DFT results

Measurements on bulk SnS2 (CdI2 type, P-3m1) find a smallest direct gap of 2.88 eV (single crystal, forbidden direct transitions, optical absorption).
Q: What does LDA (VWN) give for a 2D form of berndtite (SnS2) in P-3m1, #164 (1L nanosheet)?
A: The calculated lowest direct bandgap is 1.669 eV.

Q: What does SevenNet-0 (machine-learned potential) give for PdSi(1 0 1) in P4/nmm, #129 (d_slab = 11.3 Å)?
A: The γ_surf is 0.98 J/m².

Task: estimate the MACE-MPA-0 (machine-learned potential) result for a S dopant on a N site (3-fold site) in MgSiN2 in P3m1, #156 (substituted fraction x = 1/18).
Answer: substitutional energy 0.95 eV

Task: estimate the r²SCAN result for AgCoO2(11-20) in R-3m, #166 (d_slab = 4.3 Å).
Answer: γ_surf 1.77 J/m²

Task: estimate the PET-OMat-S (machine-learned potential) result for a Cl dopant on a Se site (site 4 of 4) in TaWSe4 in P-3m1, #164 (substituted fraction x = 1/24) (remark: doubtful: it includes the strain energy of another functional's geometry).
Answer: substitutional energy -0.92 eV

Q: What does PBE+D3(BJ) give for a 2D form of beta-Bi2Pd (4L)?
A: The mean distance to the closest neighbouring atom is 2.965 Å, the thickness excluding van der Waals radii is 22.95 Å and the mean spacing of neighbouring layers is 6.449 Å.

Task: estimate the LDA result for ordered Mg0.5Zn0.5SnO3 in R3, #146.
Answer: lattice parameter a 5.247 Å and cell length c 13.93 Å

In the lab, W0.5Mo0.5SSe (alloy, P63/mmc) shows an optical gap of 1.74 eV (nanostructure, UV-Vis absorbance).
Task: estimate the HSE06@PBE result for ordered W0.5Mo0.5SSe in Cm, #8.
Answer: calculated band gap 1.33 eV